* Ge3SeTe2 (#59), +1% biaxial strain in the (100) plane: HSE06 volume 26.2 Å³/atom
* Ge3Si3N8 (#146), -1.5% biaxial strain in the (0001) plane: GW (G₀W₀@r²SCAN) theoretical smallest direct gap 5.337 eV
* SrMnP (P4/nmm), at 4.5 GPa: PBEsol change in volume -8.796 %
* titanium niobium boride (Ti2NbB4) (#71): RPA@r²SCAN formation energy -0.90 eV/atom
* intermetallic LiNbPt2 (#123): SCAN+rVV10 (remark: doubtful) mean Fermi velocity 6.209 10⁵ m/s
* intermetallic Ti4CuAl (#123), -1.5% biaxial strain in the (110) plane: r2SCAN density of states within about 0.2 eV of the Fermi level 0.795 states/eV per atom, energy relative to the unstrained cell 4.353 meV/atom, mean in-plane stress, positive in tension -2.719 GPa
* intermetallic ZrTiCu (#65): r2SCAN density of states within about 0.2 eV of the Fermi level 0.537 states/eV per atom, shear modulus (Hill average) 52.76 GPa, Young's modulus (Hill average) 138.1 GPa, Poisson's ratio (Hill average) 0.309, longitudinal speed of sound in a polycrystal 5.429 km/s, transverse speed of sound in a polycrystal 2.853 km/s
* Hg2SO4 (#13): MACE-MPA-0+D3(BJ) (machine-learned potential) volume 17.3 Å³/atom [experimental value: volume = 16.61 Å³/atom (diffraction)]
* CaCO3 (Pmmn), on the lattice of SrCO3: r2SCAN (remark: doubtful) hole mass (harmonic mean over directions) 1.837 m_e
* iron silicide (FeSi) (#14), +0.8% uniaxial strain along [100]: r2SCAN magnetic moment 0.48 μB/atom [experimental value: unstrained FeSi (phase not stated): saturation moment per atom = 0.1 μB (5 K, disordered alloy, per Fe atom, magnetisation measurements)]
* potassium copper vanadium oxide (KCu3V4O12) (#148): PBE+U formation energy -1.91 eV/atom
* Pb3STeSe (#12), +2.4% biaxial strain in the (100) plane, other dimensions held: HSE06 (remark: doubtful) hole mass (harmonic mean over directions) 0.183 m_e
* silver iodide (AgI3) (#166), at 1.5 GPa: r2SCAN lattice constant a 4.359 Å, lattice constant c 27.09 Å, density 5.460 g/cm³, mean distance to the nearest neighbour 2.933 Å, shortest distance from I to its first shell of neighbours 2.917 Å, longest distance from I to its first shell of neighbours 2.981 Å
* vanadium iron carbide (VFe2C) (#33), -2.25% uniaxial strain along [100], other dimensions held: PBEsol mean distance to the nearest neighbour 1.959 Å, shortest distance from C to its first shell of neighbours 1.907 Å, longest distance from C to its first shell of neighbours 2.392 Å
* C5H5FBrN (#11), at 6 GPa: r²SCAN+D4 hole mass (harmonic mean over directions) 1.683 m_e
* C5Cl3MnO5Sn (#14), +1% biaxial strain in the (001) plane: r2SCAN (remark: doubtful) hole mass (harmonic mean over directions) 9.196 m_e